First-principles data

Task: estimate the r2SCAN result for AmNa₂AtO₆ (space group R-3).
Answer: theoretical smallest direct gap 1.01 eV and theoretical electronic band gap Eg with SOC included 0.69 eV

Q: What does HSE06 give for Rb3AcO3 (space group Imma)?
A: The theoretical smallest direct gap is 2.07 eV, the theoretical electronic band gap Eg with SOC included is 1.83 eV and the theoretical smallest direct gap including spin–orbit coupling (SOC) is 1.83 eV.

Task: estimate the HSE06 result for copper chromium disulfide (CuCrS₂) (space group P3m1).
Answer: theoretical smallest direct gap 1.91 eV
Experimentally, CuCrS2 (R3m) has a smallest direct gap of 1.21 eV (nanostructure, UV-vis-NIR absorption).

Q: What does HSE06 give for PtNaCsCl₆ (space group P312)?
A: The theoretical smallest direct gap is 3.67 eV, the theoretical electronic band gap Eg with SOC included is 3.52 eV and the theoretical smallest direct gap including spin–orbit coupling (SOC) is 3.52 eV.